DFT results

monoclinic CrTiCN (Cm) by MACE-MPA-0 (machine-learned potential) -> bulk modulus 229 GPa
cubic Mg2Ge (Fm-3m), using the Mg2Sn cell parameters by PET-MAD-S 1.6+D3(BJ) (machine-learned potential) -> bulk modulus 28 GPa; vs observed: unstrained Mg2Ge (Fm-3m): bulk modulus 54.6 GPa (single crystal, from measured single-crystal elastic constants)
AgScV2O6 (P4/mmm) by PET-OMat-S (machine-learned potential) -> bulk modulus 180 GPa
tetragonal CsRb3I2Br2 (I4/mmm) by DFT-LDA -> bulk modulus 16 GPa
CaSrNb2O6 (Pmm2) by MACE-MPA-0 (machine-learned potential) -> bulk modulus 159 GPa
trigonal Lu2ScMg9 (P-3m1) by RPBE -> bulk modulus 41 GPa
CuAu-ordered GaAlAs2 (P-4m2) by MACE-MPA-0 (machine-learned potential) -> bulk modulus 74 GPa
rhombohedral BaHgO2 (R-3m) by GGA-PBEsol -> bulk modulus 52 GPa
B2 ZrCu by r²SCAN -> bulk modulus 125 GPa; vs observed: ZrCu (amorphous): bulk modulus 101.2 GPa (metallic glass)
wurtzite InN (P6_3mc) by GFN1-xTB (tight binding) -> bulk modulus 77 GPa; vs observed: bulk modulus 144 GPa (wurtzite, X-ray diffraction)
orthorhombic Ag2GeO3 (Cmc2_1) by SevenNet-l3i5 (machine-learned potential) -> bulk modulus 56 GPa
cubic Pd (Fm-3m) by GGA-PBEsol -> bulk modulus 204 GPa; vs observed: bulk modulus 190.9 GPa (fcc)
Ga2AlP2As (I-4m2), on the lattice of In2AlP2As by GGA-PBEsol -> bulk modulus 38 GPa
orthorhombic HfTiSi4 (F222) by PET-OMat-S (machine-learned potential) -> bulk modulus 134 GPa
CaLaAl2O6 (Fm-3m) by MACE-MPA-0 (machine-learned potential) -> bulk modulus 179 GPa
fcc Ni by GGA-PBEsol -> bulk modulus 226 GPa; vs observed: bulk modulus 186 GPa